Compound, Space group, System, Functional, Result, expt.
titanium vanadium telluride Ti3VTe6, R-3, -, DFT-PBEsol, density of states within about 0.4 eV of the Fermi level 0.718 states/eV per atom; spin polarisation near the Fermi level 11.73 %; largest spin moment on one atom 1.679 μB, -
Mg2Tl, P31m, "neutral Tl vacancy (site 1 of 2), 54-atom cell", DFT-PBEsol, density of states within about 0.4 eV of the Fermi level 0.390 states/eV per atom, -
Nb-Mo compound Nb7Mo, P4/mmm, "neutral missing Nb atom (v_Nb) (site 3 of 4), 32-atom cell", DFT-PBEsol, density of states within about 0.4 eV of the Fermi level 1.183 states/eV per atom, -
C11b Cr2Al, I4/mmm, "Si on the Cr site (Si_Cr), 1 in 18", SCAN+rVV10, density of states within about 0.4 eV of the Fermi level 0.696 states/eV per atom, -
Sr-Al compound SrAl12, I4/mmm, "neutral missing Sr atom (v_Sr), 52-atom cell", DFT (r2SCAN), density of states within about 0.4 eV of the Fermi level 0.386 states/eV per atom, -
Ba5Ga5Si, P-6m2, "neutral Ga vacancy (4-fold site), 33-atom cell", hybrid DFT (HSE06), density of states within about 0.4 eV of the Fermi level 0.265 states/eV per atom, -
NbAuAl, P-6m2, "neutral Au-on-Nb antisite, 36-atom cell", DFT (r2SCAN), density of states within about 0.4 eV of the Fermi level 0.535 states/eV per atom, -
dolerophanite (Cu2SO5), -, -, DFT-PBEsol, density of states within about 0.4 eV of the Fermi level 0.332 states/eV per atom; spin polarisation near the Fermi level -27.17 %; largest spin moment on one atom 0.410 μB, "ordered moment = 0.86 μB (monoclinic dolerophanite, for Cu, 1.5 K, neutron powder diffraction)"
MnFe3Si8, P4/mmm, "As substituting for Si (site 1 of 4), 12.5% As", hybrid DFT (HSE06), density of states within about 0.4 eV of the Fermi level 0.141 states/eV per atom; spin polarisation near the Fermi level 11.76 %; net spin moment of the cell 0.741 μB; largest spin moment on one atom 0.934 μB, -
lanthanum rhodium gallium silicide La2Rh3GaSi4, P-4m2, "neutral missing Rh atom (v_Rh) (5-fold site), 30-atom cell", hybrid DFT (HSE06), density of states within about 0.4 eV of the Fermi level 0.372 states/eV per atom, -
V-Cu-Ga compound VCuGa2, P4/mmm, "neutral missing Cu atom (Va_Cu), 32-atom cell", hybrid DFT (HSE06), density of states within about 0.4 eV of the Fermi level 0.257 states/eV per atom, -
ordered In0.5Ga0.5P0.25Sb0.75, R-3m, -, DFT-PBEsol, density of states within about 0.4 eV of the Fermi level 0.484 states/eV per atom, -